Pb2TiSnO6 (Fm-3m), +2% uniaxial strain along [110] / HSEsol (remark: doubtful: the step to a band edge, which was taken from another method's bands, may not hold here) / calculated lowest direct band-gap energy E_dir 4.026 eV
wurtzite SiC, at 10 GPa / GW (G0W0@PBE) / calculated lowest direct band-gap energy E_dir 5.064 eV [experiment: SiC (cubic, F-43m) at ambient pressure: smallest direct gap 6.0 eV (300 K)]
Ba2TiSnO6 (P4/mmm) / HSE / calculated lowest direct band-gap energy E_dir 4.004 eV
Hf5SiN8 (R-3m) / GGA-PBE / calculated lowest direct band-gap energy E_dir 1.245 eV
MgTiGeO5 (Amm2), +2.4% biaxial strain in the (010) plane / LDA / calculated lowest direct band-gap energy E_dir 2.735 eV
lanthanum yttrium oxide (LaYO3) (P3m1), at 5 GPa / LDA (VWN) / calculated lowest direct band-gap energy E_dir 4.286 eV
BaSrHf2O6 (P4/mmm), +1.6% uniaxial strain along [100] / AM05 / calculated lowest direct band-gap energy E_dir 3.759 eV
ordered Ge0.5Si2.5N4 (I-4), +1% biaxial strain in the (110) plane / GGA-PBE / calculated lowest direct band-gap energy E_dir 3.519 eV
Tl3AsS3 (R3m), +2% biaxial strain in the (11-20) plane / GW (G0W0@PBE) / calculated lowest direct band-gap energy E_dir 1.459 eV
ordered Hf0.5Zr0.5O2 (P-4m2), +1% biaxial strain in the (001) plane / WC / calculated lowest direct band-gap energy E_dir 4.127 eV
ordered W0.5Mo0.5S2 (P-6m2), at 2 GPa / GLLB-SC / calculated lowest direct band-gap energy E_dir 1.847 eV [experiment: W0.5Mo0.5S2 (alloy, P63/mmc) at ambient pressure: smallest direct gap 1.86 eV (300 K, A exciton transition energy, exciton binding not added)]
ordered MgS0.5Se0.5 (P3m1) / GGA-PBEsol / calculated lowest direct band-gap energy E_dir 2.531 eV
ordered Na2S0.5Se0.5 (Amm2) / GGA-PBE / calculated lowest direct band-gap energy E_dir 1.380 eV
cubic K3Sb (Fm-3m) / GGA-PBE / calculated lowest direct band-gap energy E_dir 0.663 eV [experiment: band gap 1.4 eV (cubic, p-type)]
ordered GaTe0.5Se0.5 (R3m) / r²SCAN / calculated lowest direct band-gap energy E_dir 0.691 eV [experiment: GaTe0.5Se0.5 (alloy, monoclinic, C2/m): band gap 1.8 eV (nanostructure, photoluminescence)]
ordered W0.75Mo0.25SeTe (Cm) / rSCAN / calculated lowest direct band-gap energy E_dir 0.928 eV
LiHTa2O6 (R3), at 10 GPa / PBE0@PBE / calculated lowest direct band-gap energy E_dir 6.218 eV
tungsten chromium silicide (WCr2Si6) (C222), +2% biaxial strain in the (001) plane / GGA-PBEsol (remark: doubtful: the gap is so narrow that the bands may be crossed or inverted) / calculated lowest direct band-gap energy E_dir 0.300 eV
Cu3TeS3Cl (R3m), +4.5% shear strain between [1-100] and [11-20] / HSE / calculated lowest direct band-gap energy E_dir 1.712 eV
willemite-II Si3N4, +2% biaxial strain in the (001) plane / GGA-PBE / calculated lowest direct band-gap energy E_dir 4.126 eV [experiment: unstrained Si3N4 (cubic spinel, Fd-3m): band gap 4.8 eV (powder, soft X-ray absorption and emission spectroscopy)]
Li6NBr3 (I4/m) / HSE06@PBE / calculated lowest direct band-gap energy E_dir 3.502 eV
Cs2ScTlCl6 (Fm-3m), +1.6% biaxial strain in the (001) plane, other dimensions held / HSE / calculated lowest direct band-gap energy E_dir 4.700 eV
lead tin oxide (PbSnO2) (P4mm) / GW (G0W0@LDA) / calculated lowest direct band-gap energy E_dir 2.735 eV
brannerite-type ZnV2O6 / B3LYP / calculated lowest direct band-gap energy E_dir 3.993 eV [experiment: smallest direct gap 2.6 eV (powder, diffuse reflectance)]